According to GGA-PBEsol, NaCO2 in P21/c (-1% uniaxial strain along [010]) has an electron effective mass of 3.33 mₑ.
According to PET-OMat-S (machine-learned potential), hexagonal lithium carbide (LiC) in P-6m2 has a relative total energy (Immm phase taken as zero) of 1605 meV/atom.
According to PBEsol+SOC, Pt has a near-Fermi-level density of states (DOS, window half-width ≈ 0.2 eV) of 1.649 states/eV per atom and an average Fermi velocity of 3.877 10⁵ m/s.
At the r²SCAN+rVV10 level, TaWSi4 in Cmmm (on the lattice of VWSi4) shows a calculated Eg of 0.00 eV.
According to PBE0@PBE, tetragonal indium lead tantalum oxide (InPb2TaO6) in P4/mmm (external pressure of 12 GPa) has a calculated Eg (direct) of 4.296 eV.
At the GGA-PBEsol level, monoclinic Si2CGe in Cm shows a minimum first-shell distance around Ge of 2.276 angstrom and a longest Ge bond length in the first coordination shell of 2.394 angstrom.
According to rSCAN, orthorhombic tantalum niobium silicide (Ta2NbSi6) in C222 has a near-Fermi-level density of states (DOS, window half-width ≈ 0.2 eV) of 0.346 states/eV per atom.
According to CHGNet 0.3.0+D3(BJ) (machine-learned potential), tetragonal Ga2PSb in P-4m2 (+2.4% (001) biaxial strain) has an atomic volume of 23.9 A^3/atom.
According to rSCAN, tetragonal titanium oxide (TiO2) in P4_2/nmc has a calculated Eg (direct) of 2.907 eV. In the lab, TiO2 (anatase, I41/amd) shows a smallest direct gap of 3.5 eV.
At the HSE level, GaAlBi2 in P-4m2 (+1% uniaxial strain along [001]) shows a calculated Eg of 0.00 eV.
At the GGA-PBE level, trigonal ZnHgSeTe in P3m1 shows a lowest optical-branch frequency at the BZ center (negative for an imaginary mode) of 26.96 cm-1.
According to GGA-PBEsol, tetragonal cobalt nickel silicide (CoNiSi4) in P4/mmm (+3% (001) biaxial strain) (remark: doubtful) has an E_strain of 15.48 meV/atom.
At the GGA-PBEsol level, MnCoB2 in Pmn21 shows a calculated Eg of 0.00 eV.
According to rSCAN, tetragonal cesium tin iodide (CsSnI3) in P4/mbm (remark: doubtful: it includes the strain energy of another functional's geometry) has a formation energy from the elements of -1.18 eV/atom.
According to r²SCAN, CaCdGeP2 in P63mc (remark: without LO-TO splitting) has an ω_max(Γ) of 311 cm-1.
According to r²SCAN, hexagonal magnesium zinc oxide (MgZnO2) in P-6m2 (-1.5% (10-10) biaxial strain) has an atomic volume of 11.0 A^3/atom.
At the SCAN level, orthorhombic lutetium tantalum oxide (LuTaO4) in Cmmm (remark: doubtful) shows an electron effective mass of 0.92 mₑ.
According to PBE+D3(BJ), trigonal Se (+1.6% (10-10) biaxial strain) has an atomic volume of 24.5 A^3/atom. Measurements on unstrained Se (P3221) find a volume of 27.10 Å³/atom (diffraction).
According to GGA-PBEsol, orthorhombic SrCaTiSnO6 in Pmmm (external pressure of 5 GPa) has a longest Sr bond length in the first coordination shell of 2.788 angstrom and a ΔV/V of -2.669 %.
According to MACE-MPA-0 (machine-learned potential), Pb2ZrSnO6 in Amm2 (+2% biaxial strain in the (001) plane, other dimensions held) has an E_strain of 10.09 meV/atom and a direction-averaged in-plane stress σip (positive for tension) of 5.173 GPa.
According to GGA-PBE, In2GaAlO6 in P-6m2 (-1% biaxial strain in the (0001) plane) has an E_strain of 2.235 meV/atom and a direction-averaged in-plane stress σip (positive for tension) of -3.143 GPa.
At the HSE level, tetragonal BaTiO3 in P4mm (-1.5% biaxial strain in the (001) plane) shows a calculated Eg of 3.39 eV. In the lab, BaTiO3 (P4mm) shows a band gap of 3.2 eV (undoped).
According to PBE+U, orthorhombic rubidium gadolinium copper selenide (RbGd2CuSe4) in Cmcm has a largest single-site spin moment (m_max) of 6.870 Bohr magnetons.
At the PW91 level, a two-dimensional structure of SnGeTe4 shows a near-Fermi-level density of states (DOS, window half-width ≈ 0.2 eV) of 0.643 states/eV per atom.
According to PBE0, tetragonal manganese oxide (MnO2) in P4_2nm (uniaxial [110] strain of -0.5%) has a calculated Eg of 3.06 eV. Experimentally, unstrained MnO2 (β) has a band gap of 0.26 eV (thermal gap from intrinsic conduction, intrinsic conductivity vs temperature).
At the rev-vdW-DF2 level, trigonal tin molybdenum sulfide (SnMoS4) in P3m1 shows a crystallographic density Dx of 4.650 g cm⁻³, a ⟨dNN⟩ of 2.502 angstrom, a cell length a of 3.473 angstrom, a lattice parameter c of 11.72 angstrom and an average S-site bond length (3 nearest neighbors) of 2.502 angstrom.
At the GGA-PBEsol level, CdHgSTe in P4/mmm (remark: without LO-TO splitting) shows an ω_max(Γ) of 166 cm-1.
At the PET-MAD-S 1.6 (machine-learned potential) level, trigonal Ga4SbAs3 in P3m1 shows an atomic volume of 24.3 A^3/atom.
At the RPBE level, tetragonal Zn2SeTe in P-4m2 (-0.5% (100) biaxial strain) shows an E_strain of 0.547 meV/atom and a direction-averaged in-plane stress σip (positive for tension) of -0.456 GPa.
At the GGA-PBE level, rhombohedral iron indium gallium oxide (FeInGaO4) in R3m (remark: not the ground state) shows a crystallographic density Dx of 5.894 g cm⁻³, a ⟨dNN⟩ of 2.010 angstrom, a cell length a of 3.364 angstrom, a lattice parameter c of 26.24 angstrom and an average Fe-site bond length (5 nearest neighbors) of 2.110 angstrom.
According to GGA-PBEsol, tetragonal BaCdAsF in P4/nmm (uniaxial [001] strain of +2%) has an atomic volume of 22.8 A^3/atom.
At the GGA-PBE level, orthorhombic zirconium chromium sulfide (ZrCrS2) in Pmm2 (using the ZrWS2 cell parameters) shows a near-Fermi-level density of states (DOS, window half-width ≈ 0.2 eV) of 0.506 states/eV per atom, an average Fermi velocity of 2.533 10⁵ m/s, a spin polarisation in the vicinity of the Fermi level of 44.01 % and a largest single-site spin moment (m_max) of 2.416 Bohr magnetons.